Calculated properties

Compound; measured; Theory; Cell volume per atom [A^3/atom]
zincblende ZnS; volume 19.84 Å³/atom (diffraction); DFT-r2SCAN; 19.6